Calculated properties

With DFT-r2SCAN, we obtain for trigonal NbNi₂Ti [#156] a V/N of 13.7 A^3/atom.
With DFT-r2SCAN, we obtain for monoclinic Ba₃BiO₄Sn [#12] a formation enthalpy of -2.13 eV atom⁻¹.
Calculations on orthorhombic LiN₃Si₂ [#36] with DFT-HSE06 yield a calculated energy band gap of 6.50 eV. Measurements on it find a band gap of 6.4 eV (powder).
Calculations on monoclinic AuCuSe₅Ta₂ [#10] with r²SCAN+rVV10 yield a formation enthalpy of -0.55 eV atom⁻¹.
Calculations on monoclinic P₂PdRe [#11] with r²SCAN+rVV10 yield a D_calc of 10.03 g/cm^3, a decomposition energy ΔEd (compound minus competing phases) of 76 meV per atom, a cohesive energy (E_coh) of 5.28 eV atom⁻¹ and a density of states at the Fermi level of 0.20 per eV per atom.
With r²SCAN+rVV10, we obtain for PdZrF8 [Pc] a formation enthalpy of -2.67 eV atom⁻¹.
Calculations on monoclinic CrO₄Ru [#14] with DFT-r2SCAN yield a shear elastic modulus of 93 GPa and a tensile modulus of 245 GPa.
Calculations on tetragonal I₄SeZn [#82] with DFT-r2SCAN yield a calculated energy band gap of 1.69 eV.
With an optimally tuned hybrid, we obtain for rhombohedral potassium cyanide [#160] a calculated energy band gap of 9.50 eV.
With DFT-r2SCAN, we obtain for the (02-21) surface of Fr3(TeO3)I [P3] a specific surface energy of 0.14 J m-2.
Calculations on rhombohedral FeHf₂Mn₃ [#166] with DFT-r2SCAN yield a formation enthalpy of -0.14 eV atom⁻¹.
With DFT-r2SCAN, we obtain for hexagonal Cd₃CoCr₇FeS₁₆ [#186] a formation enthalpy of -0.92 eV atom⁻¹.
With r²SCAN+rVV10, we obtain for monoclinic As₆Ge₃S [#14] a net magnetization of 0.00 μ_B/atom.
Calculations on trigonal NbNiP₂ [#164] with r²SCAN+rVV10 yield a formation enthalpy of -0.82 eV atom⁻¹.
With DFT-r2SCAN, we obtain for tetragonal Al₂FeRh [#123] a formation enthalpy of -0.66 eV atom⁻¹.
With r²SCAN+DMFT at 600 K with a fixed double counting, paramagnetic, we obtain for rhombohedral RbTe₂Ti [#166] (double counting: fixed, bands: r2scan, kelvin: 600) an energy gap from paramagnetic DMFT of 0.0 eV, a largest long-time local moment (z component, paramagnetic DMFT) of 0.92 μ_B and a largest equal-time local moment ⟨m_z²⟩^(1/2) from dynamical mean-field theory (DMFT) of 1.60 μ_B.
With G0W0 from r²SCAN, before the exciton, we obtain for orthorhombic BaNbO₄Rb [#62] a one-shot GW bandgap before subtracting the exciton binding energy of 6.62 eV.
With r²SCAN+rVV10, we obtain for BiSnGeO5 [Pnn2] a V/N of 12.8 A^3/atom.
With DFT-r2SCAN, we obtain for TiTaFe4Sn2 [P4/mmm] a V/N of 14.5 A^3/atom.
Calculations on tetragonal Bi₂LuV [#129] with r²SCAN+rVV10 (remark: the magnetic order is undecided) yield a net magnetization of 0.00 μ_B/atom.
With DFT-r2SCAN, we obtain for the (102) surface plane of tetragonal NbSiV₂ [#131] an E_vac − EF of 4.18 eV.
With DFT-r2SCAN, we obtain for orthorhombic Si₃Ti₇ [#69] a V/N of 15.7 A^3/atom.
Calculations on tetragonal Ba₄FeMnO₁₂SbW [#105] with DFT-r2SCAN yield a net magnetization of 0.00 μ_B/atom.
Calculations on NiZrF7 [Cc] with r²SCAN+U+rVV10 yield a D_calc of 4.26 g/cm^3 and a decomposition energy ΔEd (compound minus competing phases) of 164 meV per atom.